First-principles data

With DFT-r2SCAN, we obtain for cubic perovskite SrFeO3 a DOS near EF (about ±0.2 eV) of 0.164 states/eV per atom, a spin polarization near the Fermi level of 14.19 % and a maximum site-projected spin moment of 3.291 μ_B. As measured, it has an ordered moment of 2.96 μB (for Fe, at 2 K, by neutron diffraction, on a single crystal).

Calculations on LuWO4 [P2/c] (+2.4% biaxial strain in the (010) plane) with MACE-MPA-0 (machine-learned potential) yield a mean atomic volume of 12.4 A^3/atom.

With HISS, we obtain for ZrNbAs [I4/mmm] (+1.6% biaxial strain in the (001) plane) (remark: without LO-TO splitting) a top zone-centre optical mode of 286 1/cm.

Calculations on Ag3In2GaTe6 [C2] with DFT-PBEsol yield a formation energy per atom of -0.21 eV/atom.

Calculations on BaScCuTe3 [Cmcm] with DFT-r2SCAN yield a mean atomic volume of 29.6 A^3/atom.

Calculations on Sn2OBr2 [C2/m] with vdW-DF (remark: doubtful: it relaxed to a cell whose proportions differ from the given one's by over 8%) yield a mean atomic volume of 34.0 A^3/atom.

Calculations on Ba2IrO4 [I4/mmm] (+3.6% shear strain between [100] and [001]) with PET-OMat-S (machine-learned potential) (remark: without LO-TO splitting) yield a top zone-centre optical mode of 526 1/cm.

With PET-OMat-S (machine-learned potential), we obtain for SiGe [P-6m2] (+2.4% shear strain between [0001] and [11-20]) (remark: without LO-TO splitting) a top zone-centre optical mode of 448 1/cm. In experiments on Si0.5Ge0.5 (diamond-type random alloy, Fd-3m), the highest zone-centre phonon is 490 cm⁻¹ (film, 300 K, Raman scattering).

With DFT-r2SCAN, we obtain for Ti3Fe6In2Ga [Immm] (remark: doubtful) a mixing energy relative to TiFe2In and TiFe2Ga in the Fm-3m structure of -11.62 meV atom⁻¹, a ν (Hill average) of 0.376, a longitudinal sound velocity vl (polycrystalline) of 4.637 km/s, an isotropic aggregate VS of 2.067 km/s and a Debye temperature derived from elastic moduli of 284.5 K.

Calculations on SiP [C2/m] (+3% uniaxial strain along [010]) with PET-MAD-S 1.6+D3(BJ) (machine-learned potential) (remark: without LO-TO splitting) yield a top zone-centre optical mode of 521 1/cm. In the lab, unstrained SiP (Cmc21) shows a highest zone-centre phonon of 554 cm⁻¹ (polarised Raman).

Calculations on AuMnS2 [R-3m] with SevenNet-l3i5 (machine-learned potential) yield a mean atomic volume of 17.9 A^3/atom.

With DFT-r2SCAN, we obtain for Zr2PdSi2 [P4/mbm] a resistivity ρ at 300 K of 58.0 uOhm cm.